Calculated properties

* Cu3O5Sr2 in Cmmm, -1.6% [100] uniaxial strain: HSE06 calculated band gap 0.0 eV
* CoPO in P213: r2SCAN formation energy per atom -1.1 eV per atom
* CuSe2Y in C2/m: PET-OMAD-S (machine-learned potential) (remark: without LO-TO splitting) ω_max(Γ) 207 1/cm
* Al2NiPt in Pm-3m: HSE06 (remark: doubtful: it includes the strain energy of another functional's geometry) formation energy per atom -0.9 eV per atom
* CrMn4Nb5 in P4/mmm: PET-OMat-S (machine-learned potential) lowest q = 0 optical phonon frequency ν_opt (minus sign if imaginary) 56.47 1/cm
* Bi2O2ClBr, sheet, +2% biaxial strain in its plane: SevenNet-l3i5+D3(BJ) (machine-learned potential) (remark: without LO-TO splitting) ω_max(Γ) 511 1/cm
* Mn2Te6Ti in C2/m, +1.5% [010]/[001] shear strain: r2SCAN+rVV10 magnetization M 0.7 μB per atom
* C3Ge4Si in I-42m, under biaxial strain of +4.5% in the (100) plane: rSCAN calculated band gap 0.4 eV
* C4NNb5 in R-3m: PET-OMat-S (machine-learned potential) Voigt–Reuss–Hill shear modulus 146.8 GPa, Young's modulus E in the Hill approximation 374.8 GPa, elastic constant C11 469.3 GPa, elastic constant C12 169.6 GPa, elastic constant C13 198.5 GPa, elastic constant C33 445.4 GPa
* GeMoRu in P-6m2: PBEsol density of electronic states g(E) within roughly 0.2 eV on either side of the Fermi level 0.358 states/eV per atom, average Fermi velocity 5.376 10⁵ m/s, Voigt–Reuss–Hill shear modulus 101.5 GPa, Young's modulus E in the Hill approximation 268.8 GPa, elastic constant C11 448.8 GPa, elastic constant C12 272.7 GPa
* AsSbU in P4/nmm: PBEsol+SOC density of electronic states g(E) within roughly 0.4 eV on either side of the Fermi level 1.510 states/eV per atom, highest spin magnetic moment among all atomic sites 1.359 Bohr magnetons, maximum absolute local orbital moment 2.129 Bohr magnetons
* FeIn5Pd4 in P4/mmm: SevenNet-l3i5 (machine-learned potential) lowest q = 0 optical phonon frequency ν_opt (minus sign if imaginary) 32.16 1/cm
* Pt3SnTe8 in C2/m: MACE-MPA-0 (machine-learned potential) V/N 27 Å³/atom
* Hf2O8SiZr in P-42m: GAM median ħω of optical transitions 8.550 eV
* CoFeSi in P3m1: r2SCAN density of electronic states g(E) within roughly 0.2 eV on either side of the Fermi level 0.232 states/eV per atom, spin polarisation near the Fermi level 95.41 %, highest spin magnetic moment among all atomic sites 2.865 Bohr magnetons
* Ac2F2SeTe in P-3m1: PBEsol lowest q = 0 optical phonon frequency ν_opt (minus sign if imaginary) 62.41 1/cm, average high-frequency dielectric constant 6.365, static refractive index n(0) averaged over directions 2.523
* AgIn3Ni8 in P-6m2: PET-OMat-S (machine-learned potential) (remark: without LO-TO splitting) ω_max(Γ) 241 1/cm
* Fe2Mo in P6_3/mmc, under biaxial strain of +1.5% in the (11-20) plane: MACE-MPA-0 (machine-learned potential) V/N 12 Å³/atom
* Pt2SmZn2 in P4/mmm, under biaxial strain of +0.8% in the (110) plane: PBEsol calculated band gap 0.0 eV
* Hf2N4Sc3 in R-3m, -1% [0001] uniaxial strain: r2SCAN V/N 13 Å³/atom
* P4Te3 in R-3m, at the lattice parameters of Te3As4: BEEF-vdW calculated band gap 0.0 eV
* AlGaIn4N6 in P3: r2SCAN hole effective mass (harmonic mean over directions) 0.305 m_0
* ordered Mg0.25Cd0.75HfN2 in C2: MACE-MPA-0 (machine-learned potential) Voigt–Reuss–Hill shear modulus 44.83 GPa, Young's modulus E in the Hill approximation 119.6 GPa, Hill-averaged Poisson ratio 0.334, longitudinal sound speed in the polycrystalline material 4.746 km/s, speed of sound (shear waves, polycrystal) 2.370 km/s, Debye temperature Θ_D from the average sound velocity 317.9 K
* FeAu in Pm-3m: WC (remark: not the ground state) density of electronic states g(E) within roughly 0.2 eV on either side of the Fermi level 1.605 states/eV per atom, spin polarisation near the Fermi level -83.40 %, highest spin magnetic moment among all atomic sites 2.801 Bohr magnetons; vs expt.: FeAu (P4/mmm): ordered moment = 2.5 μB (film, for Fe)